Computed values

HSE06 run on AgKC2 (No. 123), (110) facet, 14.9 Å film finished: computed smallest valence-to-conduction band gap at the same k-point = 3.457 eV
HSE12s run on Rb5H3Cl2 (No. 12), (010) facet, 6.5 Å film (remark: doubtful: the cells may differ in a second way, such as a distortion that only some of them made, so their differences needn't come from the stated change) finished: computed smallest valence-to-conduction band gap at the same k-point = 3.366 eV
r2SCAN+D3(BJ)-ATM run on Sn2WMo2S10 (Cm) finished: computed smallest valence-to-conduction band gap at the same k-point = 0.571 eV
rVV10 run on PtSn4S8Se2 (No. 8), ultrathin sheet, 2 layers finished: computed smallest valence-to-conduction band gap at the same k-point = 1.049 eV
PBEsol run on CdZn3S4 (Cm), (010) surface, 5.8 Å film finished: computed smallest valence-to-conduction band gap at the same k-point = 2.488 eV; vs expt.: Cd0.25Zn0.75S (alloy, P63mc): band gap 3.2 eV (film, optical absorption)
LDA run on SnPbSSe (No. 160), (11-20) facet, 10.5 Å film (remark: doubtful: the cells may differ in a second way, such as a distortion that only some of them made, so their differences needn't come from the stated change) finished: computed smallest valence-to-conduction band gap at the same k-point = 0.799 eV
HSE12 run on ordered Mg0.5Zn0.5S0.75Te0.25 (No. 8), (010) facet, 4.0 Å film finished: computed smallest valence-to-conduction band gap at the same k-point = 4.362 eV
TPSS run on Ba2SH2 (No. 164), (11-20) facet, 8.9 Å film finished: computed smallest valence-to-conduction band gap at the same k-point = 2.684 eV
HISS run on ordered InP0.5As0.25Sb0.25 (No. 156), (11-20) facet, 4.3 Å film finished: computed smallest valence-to-conduction band gap at the same k-point = 2.569 eV
N12-SX run on AlYCO (No. 186), (11-20) facet, 3.4 Å film finished: computed smallest valence-to-conduction band gap at the same k-point = 2.338 eV
HSE06 run on AgCdGaTe3 (Cm), (010) surface, 6.7 Å film finished: computed smallest valence-to-conduction band gap at the same k-point = 1.947 eV
HSE03 run on Pb2HgO2Cl2 (C2/m), (110) surface, 7.3 Å film finished: computed smallest valence-to-conduction band gap at the same k-point = 3.858 eV